a Pourbaix diagram (r²SCAN, with tabulated energies of ions and oxides) predicts that Ta$_3$GaC in Cmcm, no. 63 (pH: 7) has a Gibbs free energy relative to the stable Pourbaix phases at 1.23 V and pH 7 of 7.32 eV atom⁻¹, an atomic fraction lost to dissolution or gas evolution at pH 7 and 1.23 V (excluding O and H) of 20 % and a volume ratio of oxygen-containing solid products to the parent phase at pH 7 and 1.23 V of 2.0.
a Pourbaix diagram (r²SCAN, with tabulated energies of ions and oxides) gives MgZn$_4$S$_5$ in P3m1, no. 156 (pH: 7) a Gibbs free energy relative to the stable Pourbaix phases at 1.23 V and pH 7 of 4.09 eV atom⁻¹, an atomic fraction lost to dissolution or gas evolution at pH 7 and 1.23 V (excluding O and H) of 100 % and a volume ratio of oxygen-containing solid products to the parent phase at pH 7 and 1.23 V of 0.0.
a Pourbaix diagram (r²SCAN, with tabulated energies of ions and oxides) predicts that Cd$_3$SiO$_5$ in P4/nmm, no. 129 (pH: 7) has a Gibbs free energy relative to the stable Pourbaix phases at 1.23 V and pH 7 of 0.11 eV atom⁻¹, an atomic fraction lost to dissolution or gas evolution at pH 7 and 1.23 V (excluding O and H) of 100 % and a volume ratio of oxygen-containing solid products to the parent phase at pH 7 and 1.23 V of 0.0.
a Pourbaix diagram (r²SCAN, with tabulated energies of ions and oxides) gives Sc3Os2Tl in P4/mmm (pH: 7) a Gibbs free energy relative to the stable Pourbaix phases at 1.23 V and pH 7 of 5.70 eV atom⁻¹, an atomic fraction lost to dissolution or gas evolution at pH 7 and 1.23 V (excluding O and H) of 33 % and a volume ratio of oxygen-containing solid products to the parent phase at pH 7 and 1.23 V of 1.1.
a Pourbaix diagram (r²SCAN, with tabulated energies of ions and oxides) predicts that Mn$_3$FeSi$_4$ in R3, no. 146 (pH: 7) has a Gibbs free energy relative to the stable Pourbaix phases at 1.23 V and pH 7 of 6.47 eV atom⁻¹, an atomic fraction lost to dissolution or gas evolution at pH 7 and 1.23 V (excluding O and H) of 50 % and a volume ratio of oxygen-containing solid products to the parent phase at pH 7 and 1.23 V of 1.2.
a Pourbaix diagram (r²SCAN, with tabulated energies of ions and oxides) predicts that BaSrO2 in R-3m (pH: 7) has a Gibbs free energy relative to the stable Pourbaix phases at 1.23 V and pH 7 of 1.12 eV atom⁻¹, an atomic fraction lost to dissolution or gas evolution at pH 7 and 1.23 V (excluding O and H) of 100 % and a volume ratio of oxygen-containing solid products to the parent phase at pH 7 and 1.23 V of 0.0.
a Pourbaix diagram (r²SCAN, with tabulated energies of ions and oxides) predicts that Mg$_{15}$SnTe$_8$S$_8$ in C2, no. 5 (pH: 7) has a Gibbs free energy relative to the stable Pourbaix phases at 1.23 V and pH 7 of 4.52 eV atom⁻¹, an atomic fraction lost to dissolution or gas evolution at pH 7 and 1.23 V (excluding O and H) of 97 % and a volume ratio of oxygen-containing solid products to the parent phase at pH 7 and 1.23 V of 0.0.
a Pourbaix diagram (r²SCAN, with tabulated energies of ions and oxides) gives LaNi$_3$Cu$_2$ in P6/mmm, no. 191 (pH: 7) a Gibbs free energy relative to the stable Pourbaix phases at 1.23 V and pH 7 of 3.11 eV atom⁻¹, an atomic fraction lost to dissolution or gas evolution at pH 7 and 1.23 V (excluding O and H) of 67 % and a volume ratio of oxygen-containing solid products to the parent phase at pH 7 and 1.23 V of 0.5.